Calculated properties

formula; symmetry; case; theory; remark; result; measured
CaPbTe2; -; (11-20) film, about 9 Å thick ({110} on the underlying cubic axes), with Se for the outermost Te; DFT (LDA); -; IP 4.71 eV; -
RuCuAl4; P4/mmm; -; TPSS; -; density of states within about 0.4 eV of the Fermi energy 0.374 states/eV per atom; -
HfTiS4; C2/c; two-dimensional (2D) nanosheet, 1 layer; PBE+D3(BJ); -; mh* (harmonic average over directions) 0.194 m_0; -
L10-ordered MnGa; -; -; DFT-PBE; -; net magnetic moment μ 1.23 Bohr magnetons per atom; -
NbMo3S8; Pmm2; -; r²SCAN+D3(BJ); -; "a 3.214 Å; unit-cell edge length b 12.16 Å; c 5.569 Å"; -
Al2In2BP5; Cm; (010) surface, 5.8 Å film; DFT (LDA); doubtful: it includes the strain energy of another functional's geometry; surface formation energy 0.93 J m-2; -
Zr3Cu2Zn; Fd-3m; Cu_Zr^{×} defect, 24-atom cell, from the pure elements; MACE-MPA-0 (machine-learned potential); -; formation enthalpy 0.38 eV; -
sphalerite-type CdSe; -; -; PET-OMat-S+D3(BJ) (machine-learned potential); -; atomic volume 28.7 Å³ per atom; CdSe (P63mc): volume 28.05 Å³/atom (diffraction)
η2-AlCu; C2/m; Va_Cu^{×} defect (site 3 of 3), 30-atom cell, Cu-rich; PET-MAD-S 1.6 (machine-learned potential); -; formation enthalpy 1.01 eV; -
ZrWS4; P-6m2; -; r²SCAN+rVV10; doubtful; density of states within about 0.4 eV of the Fermi energy 0.156 states/eV per atom; -
HfZr2N3; Immm; (001) surface, 19.3 Å film; vdW-DF-cx; -; density of states within about 0.2 eV of the Fermi energy 0.367 states/eV per atom; -
Co; -; slab cut parallel to the (0001) plane, about 10 Å thick, with Al for the outermost Co; DFT-PBE; -; "density of states within about 0.2 eV of the Fermi energy 0.882 states/eV per atom; spin polarisation in the vicinity of the Fermi level -47.59 %; largest on-site spin moment 1.699 μ_B"; -
Fe2S3; R-3c; -; AM05; -; density of states within about 0.4 eV of the Fermi energy 0.769 states/eV per atom; -
NaNbO3; R3c; (11-20) surface, 5.5 Å film; DFT-PBEsol; -; IP 5.80 eV; -
MnP-type NiGe; -; (100) surface, 8.0 Å film; DFT-PBE; -; density of states within about 0.2 eV of the Fermi energy 0.541 states/eV per atom; -
rock-salt TiC; Fm-3m; (001) surface, 13.0 Å film; LDA (VWN); doubtful: it includes the strain energy of another functional's geometry; surface formation energy 2.11 J m-2; TiC (Fm-3m): mean surface energy 1.19 J/m² (face)